Computed values

formula & symmetry & observed & theory & remark & result \\
\hline
cubic Co2 Fe1 Si1 & #225 & a = 5.64 Å (298 K) & MS2 & - & cell parameter a 5.592 Å \\
B2 YIr & #221 & a = 3.4 Å (diffraction) & PBE+D3 & - & cell parameter a 3.393 Å \\
hcp Cd & P63/mmc & a = 2.97, c = 5.61 Å (hexagonal) & HSEsol & - & cell parameter a 2.970 Å; lattice constant c 5.486 Å \\
Y$_3$Fe$_5$O$_{12}$ garnet & - & a = 12.376 Å (garnet, 0 K) & vdW-DF2 & - & cell parameter a 12.620 Å \\
red bronze KMo$_3$O$_9$ & - & - & AM05 & - & cell parameter a 15.499 Å; cell length b 7.661 Å; lattice constant c 6.403 Å; β angle 92.06 ° \\
chalcopyrite CuGaSe2 & I-42d & a = 5.618, c = 11.01 Å (chalcopyrite, 298 K) & BEEF-vdW & - & cell parameter a 5.733 Å; lattice constant c 11.342 Å \\
diopside (calcium magnesium disilicate) & - & a = 9.747, b = 8.932, c = 5.249 Å (powder XRD, on the paper's own axes) & BEEF-vdW & - & cell parameter a 9.900 Å; cell length b 9.045 Å; lattice constant c 5.327 Å; β angle 106.18 ° \\
Ba4Ru3O10 & Cmce & a = 5.782, b = 13.279, c = 13.088 Å (300 K, neutron powder diffraction, on the paper's own axes) & r²SCAN+D4 & - & cell parameter a 5.764 Å; cell length b 13.239 Å; lattice constant c 13.066 Å \\
NbFeSb & F-43m & a = 5.956 Å (300 K, powder XRD) & B3LYP & - & cell parameter a 5.961 Å \\
NaInSe2 & R-3m & a = 3.972, c = 20.89 Å (CsCl2I type) & MS2 & - & cell parameter a 3.977 Å; lattice constant c 20.862 Å \\
plattnerite (lead(IV) oxide) & - & a = 4.946, c = 3.379 Å (rutile) & SCAN & - & cell parameter a 4.989 Å; lattice constant c 3.407 Å \\
monoclinic Cr5 Se8 Tl1 & #12 & a = 18.699, b = 3.594, c = 8.942 Å (diffraction, on the paper's own axes) & PBE0 & - & cell parameter a 18.969 Å; cell length b 3.665 Å; lattice constant c 9.122 Å; β angle 105.54 ° \\
marcasite-type osmium diphosphide & - & a = 5.084, b = 5.874, c = 2.904 Å (120 K, diffraction, on the paper's own axes) & r²SCAN-L & - & cell parameter a 5.115 Å; cell length b 5.929 Å; lattice constant c 2.960 Å \\
monoclinic Hg$_2$SO$_4$ (mercurous sulphate) & #13 & a = 6.28, b = 4.427, c = 8.367 Å (X-ray diffraction, on the paper's own axes) & LAK & - & cell parameter a 6.421 Å; cell length b 4.442 Å; lattice constant c 8.470 Å; β angle 92.21 ° \\
orthorhombic Mo$_2$C (molybdenum hemicarbide) & #60 & a = 4.731 Å (powder XRD, on the paper's own axes) & DFT (PBEsol) & - & cell parameter a 4.705 Å; cell length b 6.009 Å; lattice constant c 5.177 Å \\
rhombohedral MnPSe$_3$ (manganese selenophosphate) & #148 & a = 6.38 Å & BLYP & it relaxed far from the starting structure & cell parameter a 6.558 Å; lattice constant c 39.280 Å \\
tetragonal Mg3 N4 Si1 Sr1 & #88 & a = 11.495, c = 13.512 Å (293 K, diffraction) & optB86b-vdW & - & cell parameter a 11.555 Å; lattice constant c 13.564 Å \\
monoclinic Br2 La1 S2 Sb1 & #14 & - & HSE06 hybrid DFT & - & cell parameter a 8.741 Å; cell length b 9.300 Å; lattice constant c 18.583 Å; β angle 103.20 ° \\
defect chalcopyrite mercury indium selenide & - & a = 5.764, c = 11.8 Å & optB88-vdW & - & cell parameter a 5.936 Å; lattice constant c 11.719 Å \\
CuB2O4 (copper(II) metaborate) & I-42d, no. 122 & a = 11.497, c = 5.629 Å (single crystal, 298 K, single-crystal X-ray diffraction) & HSE06 hybrid DFT & - & cell parameter a 11.479 Å; lattice constant c 5.628 Å \\
orthorhombic Ge1 Ir1 & #62 & a = 5.6, b = 3.494, c = 6.287 Å (295 K, powder X-ray diffraction, on the paper's own axes) & r2SCAN meta-GGA & - & cell parameter a 5.569 Å; cell length b 3.577 Å; lattice constant c 6.278 Å \\
CoS2 & Pa-3 & a = 5.535 Å & BLYP & - & cell parameter a 5.661 Å \\
Ca4LaO(BO3)3 & Cm & a = 8.166, b = 16.076, c = 3.631 Å (295 K, powder XRD, on the paper's own axes) & vdW-DF-cx & - & cell parameter a 8.122 Å; cell length b 16.017 Å; lattice constant c 3.614 Å; β angle 101.35 ° \\
spinel cadmium thioindate & - & a = 10.82 Å & r²SCAN+D4 & - & cell parameter a 10.878 Å \\
Li(H2SeO3)(HSeO3) & Pc & - & vdW-DF-cx & - & cell parameter a 5.459 Å; cell length b 7.865 Å; lattice constant c 7.056 Å; β angle 122.11 ° \\
Cu3Au-type PtCu$_3$ & - & a = 3.68 Å (cP4) & HSE06+D3 & - & cell parameter a 3.640 Å \\
B2 YAu & - & a = 3.559 Å (diffraction) & DFT-LDA & - & cell parameter a 3.515 Å \\
antifluorite potassium monoxide & - & a = 6.449 Å (antifluorite) & r²SCAN0 & - & cell parameter a 6.330 Å \\
orthorhombic Os$_2$Si$_3$ (osmium sesquisilicide) & #60 & a = 11.094, b = 8.927, c = 5.551 Å (diffraction, on the paper's own axes) & revPBE+D3 & - & cell parameter a 11.053 Å; cell length b 8.932 Å; lattice constant c 5.543 Å \\
monoclinic magnesium tungsten oxide & - & a = 4.686, b = 5.674, c = 4.927 Å (powder XRD, on the paper's own axes) & DFT (PBEsol) & - & cell parameter a 4.695 Å; cell length b 5.685 Å; lattice constant c 4.925 Å; β angle 90.58 ° \\
calciotantite (CaTa$_4$O$_{11}$) & - & a = 6.213, c = 12.265 Å (diffraction) & r²SCAN+D4 & - & cell parameter a 6.212 Å; lattice constant c 12.270 Å \\
Fe2P-type dipalladium silicide & - & a = 6.496 Å (Fe2P type (C22), Pd-rich limit) & DFT (PBE) & - & cell parameter a 6.519 Å; lattice constant c 3.529 Å \\